Calculated properties

r2SCAN+D3(BJ) gives V₂HfO₄ (I4₁/amd, tetragonal) a max. atomic spin moment ms of 2.127 μB.
DFT-HSE06 gives CaFeRuGe2 (I-4m2) an E_form of -0.46 eV per atom.
DFT-r2SCAN predicts that Sn₂Sc₆O (Fm3̄m, cubic) has an average volume per atom of 19.9 Å³ per atom.
WC predicts that Ca2Mg2AsS2Cl (Imm2) has an average volume per atom of 21.6 Å³ per atom.
DFT-r2SCAN gives stannite HgCu₂GeS₄ (I4̄2m, tetragonal) ([110] axis strained uniaxially by -2.25%) an average volume per atom of 19.7 Å³ per atom. Experiment gives unstrained HgCu2GeS4 (I-42m) a volume of 19.84 Å³/atom (diffraction).
r2SCAN+rVV10 gives HfYSb (I4/mmm, tetragonal) an average volume per atom of 24.7 Å³ per atom.
LDA (VWN) gives Sc2Ti3Ir (R-3m) a D(E) averaged from about 0.2 eV below to about 0.2 eV above EF of 2.264 states/eV per atom, a spin polarization near the Fermi level of 2.42 % and a max. atomic spin moment ms of 0.200 μB.
PET-OMAD-S (machine-learned potential) predicts that Ga₂AlMo₃Sb₃ (Fmm2, orthorhombic) (ε_biax = -2.4% in the (100) plane, all other strains zero) has a frequency of the lowest Γ-point optical mode (negative values denote imaginary frequencies) of 107.0 1/cm.